With r2SCAN+D3(BJ), we obtain for Zr2Hf2SeS4Te3 (space group #6) an average distance between S and its 3 nearest neighbours of 2.556 Å and an average distance between Se and its 3 nearest neighbours of 2.669 Å. Calculations on LaTaO4 (space group P4/nbm) with HSE06 yield a calculated band gap of 5.92 eV. Measurements on Li3N (P6/mmm) find a volume of 11.36 Å³/atom (diffraction). With HSE06, we obtain for β-lithium nitride a mean atomic volume of 8.3 Å³ per atom. With r²SCAN, we obtain for Ba2AlNbO6 (space group Fm-3m) (-2.4% uniaxial strain along [111]) a lattice constant a of 7.938 Å, a theoretical density of 6.517 g/cm3, an average distance from each atom to its closest neighbor of 2.129 Å, a shortest Al nearest-neighbour distance of 1.962 Å, a longest Al–neighbour distance in the first coordination sphere of 1.962 Å and a strain averaged over the two transverse directions of 0.479 %. With PBEsol, we obtain for AlGa3BP5 (space group #160) (-2.25% uniaxial strain along [11-20]) a lowest optical-branch frequency at the BZ center (negative for an imaginary mode) of 58.72 cm^-1. With r2SCAN+rVV10, we obtain for Cu3TlO2 (space group #3) a mean atomic volume of 15.7 Å³ per atom. In the lab, Li3Bi (Fm-3m) shows a formation enthalpy of -224 kJ/mol (BiF3 type (D0_3), 298 K). Calculations on cubic lithium bismuthide with WC (remark: doubtful: it includes the strain energy of another functional's geometry) yield an E_f of -0.57 eV per atom. With PET-OMat-S (machine-learned potential), we obtain for GaLiNa2I4 (space group #139) an E_f of -1.12 eV per atom. With MACE-MPA-0 (machine-learned potential), we obtain for SnBaKRbI6 (space group #146) an E_f of -1.43 eV per atom. Calculations on GaAuTi (space group #216) with r²SCAN yield an E_f of -0.48 eV per atom. Calculations on SiGeO4 (space group #1) (at 2 GPa) with HSE06 yield a calculated band gap of 6.51 eV. Calculations on Na4H2O2BrCl (space group #6) with AFQMC yield a cohesion energy of 3.420 eV per atom. With PBEsol, we obtain for ZnPbCd2Se4 (space group #121) a static dielectric constant of 12.1. With evGW0@r2SCAN, we obtain for LiSn2Cl5 (space group P1) a calculated Eg^dir of 4.423 eV. Calculations on Au3PSSe3 (space group #8) with PET-OMat-S (machine-learned potential) yield a lowest optical-branch frequency at the BZ center (negative for an imaginary mode) of 31.63 cm^-1. Calculations on AlOsCl6 (space group #166) with r²SCAN (remark: not the ground state) yield a magnetization M of 0.00 μB/atom. With r²SCAN, we obtain for Ni4PtZr (space group #216) an E_f of -0.50 eV per atom. Calculations on Na2LiO3 (space group Cm) with PBEsol (remark: doubtful) yield a hole effective mass (harmonic mean over directions) of 5.902 m₀. With MACE-MPA-0 (machine-learned potential), we obtain for SrCa3S4 (space group Cmmm) an E_f of -2.15 eV per atom. With PET-MAD-S 1.6 (machine-learned potential), we obtain for HfZr4Cu (space group P4/mmm) a C44 of 59.36 GPa, a polycrystalline Poisson's ratio ν (Hill average) of 0.323, a polycrystalline P-wave velocity of 4.074 km s⁻¹, a shear sound speed (polycrystalline) of 2.083 km s⁻¹ and a Debye temperature (elastic) of 251.2 K. With MACE-MPA-0 (machine-learned potential), we obtain for AlNi2Zr (space group #194) an isotropic shear modulus μ (Hill approximation) of 70.18 GPa, an E_VRH of 182.2 GPa, a C11 of 246.6 GPa, a C12 of 107.2 GPa, a C13 of 96.10 GPa and a C33 of 262.6 GPa. With r²SCAN, we obtain for Na2Se5 (space group C2/m) a d_avg (Se site to first-shell neighbours) of 2.901 Å. With PBEsol, we obtain for HfNbInAl (space group P4mm) a lowest optical-branch frequency at the BZ center (negative for an imaginary mode) of 92.80 cm^-1, a phonon contribution to the basal-plane electrical resistivity at 300 K of 17.57 μΩ cm, a phonon-induced electrical resistivity in the c direction at 300 K of 25.09 μΩ cm, a dimensionless electron–phonon coupling λel-ph of 0.276 and an electron mean free path at 300 K of 9.450 nm. Calculations on CuNiTiSi2 (space group #119) with PBEsol yield an ab-plane ρ × λ of 13.33 10⁻¹⁶ Ω m², a c-axis resistivity–mean free path product of 14.45 10⁻¹⁶ Ω m², a polycrystalline Poisson's ratio ν (Hill average) of 0.323, a polycrystalline P-wave velocity of 6.686 km s⁻¹, a shear sound speed (polycrystalline) of 3.421 km s⁻¹ and a Debye temperature (elastic) of 486.5 K.